First-principles data

* antifluorite Li₂Te, temperature: 300, grain: 20: Boltzmann equation in the hybrid HSE06 mean lattice thermal conductivity at 300 K by the Boltzmann equation in HSE06 8.77 W/(m K), lattice thermal conductivity in its worst direction at 300 K by the Boltzmann equation in HSE06 8.77 W/(m K), ratio of the best direction's lattice thermal conductivity to the worst's at 300 K by the Boltzmann equation in HSE06 1.00, mean width of the phonons, as a share of their frequency, at 300 K by the Boltzmann equation in HSE06 1.86 %, share of the lattice thermal conductivity that is tunnelling between modes at 300 K by the Boltzmann equation in HSE06 1.64 %, mean lattice thermal conductivity in HSE06 at 300 K in grains of 20 nm 3 W/(m K)
* ScHf₃C₄ in No. 221: r²SCAN, from the Fermi surface mean plasma frequency 5.04 eV
* SrLaAsS (100) in No. 216: r²SCAN ionization energy 3.91 eV
* Na₄BeN₂ in No. 166: r²SCAN density 2.11 g/cm³, energy above competing phases 97 meV/atom, cohesive energy 2.78 eV/atom
* Rb₃Ca₂Mo₂O₈(AsO₄) in No. 15: r²SCAN magnetic moment 0.00 μB per atom
* RaLa4Si3O13 in P63: r²SCAN magnetic moment 0.00 μB per atom
* half-Heusler MgAgAs: r²SCAN volume 20.7 Å³ per atom; vs observed: volume 20.25 Å³/atom (diffraction)
* MgZnNi₃O₈ in No. 166: HSE formation energy -1.17 eV per atom
* FeRu₃Si₆ in No. 60: r²SCAN formation energy -0.51 eV per atom
* Rb₄Zn₆Ga₄SnSb₁₂ in No. 217, temperature: 300: r²SCAN lattice thermal conductivity in its best direction at 300 K by the Boltzmann equation in r2SCAN 2.12 W/(m K), mean lattice thermal conductivity with one isotope of each element at 300 K by the Boltzmann equation in r2SCAN 2.18 W/(m K), share of the heat-carrying phonons' scattering that is by four-phonon collisions at 300 K by the Boltzmann equation in r2SCAN 9.5 %, free path beyond which half of the heat is carried at 300 K by the Boltzmann equation in r2SCAN 76.5 nm, lattice thermal conductivity along a at 300 K by the Boltzmann equation in r2SCAN 2.12 W/(m K), lattice thermal conductivity along b at 300 K by the Boltzmann equation in r2SCAN 2.12 W/(m K)
* Ba2PtTe in Fm-3m: r²SCAN+rVV10 volume 32.5 Å³ per atom
* BaOsIrB2 in I-4m2: r²SCAN magnetic moment 0.00 μB per atom
* BaMg(TeO₃)₂ in No. 62, temperature: 300: r²SCAN lattice thermal conductivity along c at 300 K by the Boltzmann equation in r2SCAN 0.88 W/(m K)
* MgNi in No. 221: r²SCAN calculated band gap 0.00 eV
* GeSe₂ (112̄3) in No. 166: r²SCAN+rVV10 surface energy 0.23 J/m²
* Mg2MnTi3O8 in R-3m: r²SCAN shear modulus 68 GPa, Young's modulus 180 GPa